| Formula | experiment | Functional | Bulk modulus [GPa] |
|---|---|---|---|
| B2 AlCo | bulk modulus 162 GPa | PW91 | 181 |